Simulation summary

compound  symmetry  system  theory  remark  result  observed
SiSn  Fm-3m  -  GFN1-xTB (tight binding)  -  energy relative to the Pmma structure 299.3 meV/atom  -
Mg4VN4  P-43m  -  LAK  -  density of states within about 0.2 eV of the Fermi level 0.316 states/eV per atom; spin polarisation near the Fermi level 100 %; largest spin moment on one atom 1.126 μB  -
trigonal ZrSiC₂  #156  -  PBE  doubtful  mean electron effective mass 0.54 electron masses  -
tetragonal Ta-Pt-Al compound TaPtAl₂  #139  -  r2SCAN  -  density of states within about 0.2 eV of the Fermi level 0.553 states/eV per atom; mean Fermi velocity 3.728 10⁵ m/s  -
trigonal tin silicide (SnSi₅)  #156  -  GFN1-xTB (tight binding)  -  lowest optical phonon at the zone centre (negative if imaginary) 51.53 cm⁻¹  -
monoclinic Sb₄S₃Se₃  #6  under uniaxial strain of +0.5% in the [010] direction  PET-MAD-S 1.6+D3(BJ) (machine-learned potential)  -  volume 26.1 Å³ per atom  -
monoclinic zirconium platinum sulfide (ZrPtS₄)  #10  biaxial ε_∥ = -2%, (100) plane  PBE+D3(BJ)  doubtful  mean electron effective mass 0.41 electron masses  -
trigonal vanadium tin sulfide (VSn₂S₆)  #164  under uniaxial strain of +1.5% in the [0001] direction  HSE06  -  net magnetic moment 0.11 μB per atom  -
SrCaZr2O6  P4/mmm  -  rigid-ion Morse (force field)  -  bulk modulus 184 GPa  -
double perovskite Ba₂LuNbO₆  -  -  PBE  -  density 7.075 g/cm³; mean distance to the nearest neighbour 2.225 Å; lattice constant a 8.432 Å; mean distance from the Lu site to its 6 nearest neighbours 2.204 Å  -
ZrTiGe2  Amm2  +2% biaxial strain in the (001) plane  PW91  -  calculated band gap 0.00 eV  -
tetragonal CaRuO₂Se  #123  -  SevenNet-l3i5 (machine-learned potential)  -  elastic constant C44 8.84 GPa; Poisson's ratio (Hill average) 0.355  -
VReSe4  P-6m2  -  PBE+D3(BJ)  -  net magnetic moment 0.14 μB per atom  -
trigonal Au₄Ga₄SSe₇  #156  -  r2SCAN+D3(BJ)  -  formation energy -0.15 eV per atom  -
HfVO4  P-4m2  at 20 GPa  LDA+U  -  calculated band gap 0.00 eV  -
cubic GeSi₇  #215  -  LDA  doubtful: it includes the strain energy of another functional's geometry  formation energy 0.01 eV per atom  -
zinc telluride (ZnTe)  -  -  LDA+U  -  calculated band gap 1.59 eV  band gap = 2.25 eV (cubic, 300 K)
trigonal TaReS₂Se₂  #156  -  PET-OMAD-S (machine-learned potential)  doubtful: it includes the strain energy of another functional's geometry  formation energy -0.60 eV per atom  -
hexagonal Co-Cu compound CoCu  #187  -  PBE  -  volume 11.5 Å³ per atom  -
Sr2ZrSnO6  I4/m  +1.5% biaxial strain in the (001) plane  r2SCAN  -  mean electron effective mass 0.52 electron masses  -
rhombohedral magnesium tin nitride (MgSnN₂)  #160  same cell size and shape as MgGeN₂  r2SCAN  without LO-TO splitting  highest zone-center phonon frequency 788 cm⁻¹  -
orthorhombic hafnium tantalum titanium silicide (HfTaTi₂Si₄)  #47  -  PBE  doubtful: it includes the strain energy of another functional's geometry  formation energy -0.43 eV per atom  -
rhombohedral Ti-Cu compound TiCu  #166  -  PBEsol  -  formation energy 0.11 eV per atom  TiCu (P4/nmm): formation enthalpy = -22.25 kJ/mol, or -0.1153 eV/atom (calorimetry)
rhombohedral Zn₆Se₅Te  #146  -  PET-OMAD-S (machine-learned potential)  -  shear modulus (Hill average) 26.47 GPa; Young's modulus (Hill average) 69.09 GPa; elastic constant C11 96.50 GPa; elastic constant C12 45.08 GPa; elastic constant C13 33.59 GPa; elastic constant C33 114.7 GPa  -